Simulation summary

* antifluorite dirubidium oxide: optB86b-vdW computed band-gap energy 1.40 eV
* α-calcium difluoride: vdW-DF3-opt2 (remark: without LO-TO splitting) ω_max(Γ) 324 cm⁻¹ [experiment: highest zone-centre phonon = 323 cm⁻¹ (fluorite, single crystal, 300 K, Raman spectroscopy)]
* rocksalt holmium mononitride: PBEsol a-axis length 4.821 angstrom [experiment: a = 4.87 Å]
* SbO2 in Pna21: HSEsol computed minimum direct energy gap 3.44 eV [experiment: band gap = 3.26 eV (powder, UV-vis absorption at room temperature)]
* Ti2GeC MAX phase in P63/mmc: optB86b-vdW longitudinal sound velocity 7.40 km s⁻¹, shear sound velocity 4.42 km s⁻¹, Debye characteristic temperature 615 K [experiment: Debye temperature = 728 K (211 MAX phase, from elastic constants)]
* orthorhombic germanium(IV) sulfide, lattice parameters and atomic positions from r2SCAN+rVV10: diffusion Monte Carlo energy of cohesion 3.68 eV atom⁻¹ [experiment: GeS2 (phase not stated): cohesive energy = 3.63 eV per atom (heats of formation)]
* indium(II) telluride-II: revTPSS zone-center transverse-optic mode frequency ωTO 88.1 cm⁻¹
* B2 thallous bromide: B3LYP (remark: negative for an imaginary frequency, so the structure is unstable in this method; without LO-TO splitting) ω_max(Γ) -22 cm⁻¹ [experiment: zone-centre TO phonon = 5.6 meV (CsCl type, 4 K)]
* K₂CuIn₃Se₆ in C2/c: B3LYP computed band-gap energy 1.95 eV
* zero-dimensional perovskite Cs4PbBr6 in R-3c: PBE (remark: the highest polar mode's) zone-center transverse-optic mode frequency ωTO 97.1 cm⁻¹
* Cs₂Hg₃S₄ in Ibam: HSE06 computed minimum direct energy gap 2.81 eV [experiment: band gap = 2.8 eV]
* titanite (calcium titanosilicate) in C2/c: PBE0 volume 11.5 Å^3/atom [experiment: volume = 11.49 Å³/atom (diffraction)]